Benchmark for cubic MnZrF6

Lattice constant a: calculated: PBEsol 8.211 Å; PBE 8.308 Å; r2SCAN 8.235 Å; HSE06 8.254 Å | expt.: 8.162 Å (ordered ReO3 type, cubic, 298 K); 8.17 Å (cubic, ordered ReO3 type, X-ray powder diffraction); 8.177 Å (300 K, powder X-ray diffraction)
Density: calculated: HSE06 3.072 g/cm³; r²SCAN+U 3.08 g/cm³; PBE 3.012 g/cm³; PBEsol 3.121 g/cm³; r2SCAN 3.1 g/cm³ | expt.: 3.177 g/cm³ (cubic, ordered ReO3 type, X-ray density)